First-principles data

La2PtAl3 in R-3m, at 2 GPa / DFT (PBEsol) / N(E) within ~0.2 eV of E_F 0.537 states/eV per atom
Bi₂O₂S in Pnnm, at 12 GPa / DFT (PBEsol) (remark: doubtful) / average high-frequency dielectric constant 11.35 / direction-averaged n(0) 3.369
wurtzite ZnTe in P63mc / hybrid DFT (HSE06) / theoretical direct band gap 2.190 eV; vs expt.: ZnTe (P63mc): band gap = 2.3 eV (nanostructure, micro-photoluminescence of single nanowires at room temperature)
Mg₇Sb in P6̄m2 / r2SCAN+SOC / E_f -0.07 eV atom⁻¹
TiCuB in Cmcm, -0.75% biaxial strain in the (001) plane / MACE-MPA-0 (machine-learned potential) (remark: without LO-TO splitting) / highest optical phonon frequency at Γ 718 cm^-1
BaCuP in P6₃/mmc / DFT (r2SCAN) / atomic volume 23.3 Å^3/atom
AuSi in Immm / MACE-MPA-0 (machine-learned potential) / lowest zone-center optical phonon frequency (negative if imaginary) 43.66 cm^-1
Ta2WSi6 in C222 / hybrid DFT (HSE06) (remark: without LO-TO splitting) / highest optical phonon frequency at Γ 441 cm^-1
PtAu₃ in C2/m / PET-OMat-S (machine-learned potential) / atomic volume 17.2 Å^3/atom
CsNa₂BiF₆ in R3 / DFT (PBEsol) / C33 35.48 GPa / C44 12.09 GPa / Poisson's ratio from the Hill-averaged bulk and shear moduli 0.309 / longitudinal sound velocity v_l (polycrystalline) 3.044 km s⁻¹ / polycrystalline transverse sound velocity 1.599 km s⁻¹ / θ_D from the mean sound velocity 205.4 K
ZnSnO₃ in R32 / DFT (r2SCAN) / electron effective mass 0.22 m_0
Ba2CrO4 in I4/mmm, on the lattice of Ba2MoO4 / DFT (r2SCAN) / magnetic moment 0.29 μB/atom